Formula & Symmetry & Case & expt. & Theory & Theoretical band gap [eV] \\
\hline
zinc selenide & - & -1.5% isotropic strain within the (001) plane & unstrained ZnSe (F-43m): band gap = 2.6 eV (300 K) & HSE06@PBE & 2.40 \\
Sb2Te3 & C2/c & - & Sb2Te3 (R-3m): band gap = 0.28 eV & hybrid DFT (HSE06) & 0.00 \\
Lu3In2N5 & C2/m & - & - & DFT-PBEsol & 1.31 \\
HgSb4 & P21/c & - & - & revPBE+D3(BJ) & 0.27 \\
Zr$_2$LaNaO$_6$ & No. 44 & - & - & DFT (LDA) & 3.67 \\
Janus SnSSe & P3m1 & +1.6% biaxial strain in the (0001) plane & SnSSe (alloy, P-3m1): band gap = 1.59 eV (nanostructure, diffuse reflectance) & GW (G0W0 from PBE) & 1.09 \\
VGaY$_2$O$_7$ & No. 8 & - & - & DFT (LDA) & 2.90 \\
sodium bismuthate & No. 161 & same cell size and shape as NaNbO$_3$ & unstrained NaBiO3 (R-3): band gap = 2.6 eV & B3LYP & 2.63 \\
orthorhombic HgSO₄ & Pmn2₁, no. 31 & lattice parameters set to CdSO₄ values & unstrained HgSO4 (Pmn21): band gap = 4.13 eV (298 K, UV-Vis-NIR transmittance) & HSE06@PBE & 3.23 \\
SnNi$_2$Sc$_2$Te & No. 160 & - & - & GW (G0W0 from PBE) & 0.51 \\
fluorite-type strontium fluoride & - & +1% biaxial strain parallel to (110), zero out-of-plane strain & - & HSEsol & 8.87 \\
PdCoGe$_2$ & No. 4 & -2% isotropic strain within the (001) plane & - & DFT-PBE & 0.00 \\
Ga$_2$AlN$_3$ & No. 36 & uniaxially strained by +2.4% along [010] & Ga2AlN3 (alloy, P63mc): band gap = 4.09 eV (film, photoluminescence peak) & HSE06@PBE & 3.86 \\
TaGaSn$_2$O$_6$ & No. 123 & - & - & DFT-PBEsol & 1.48 \\
SnGe & Pmm2 & -1% uniaxial strain along [010] & - & DFT-PBE & 0.00 \\
ZnMgSSe & No. 160 & - & - & HSE06@PBE & 1.35 \\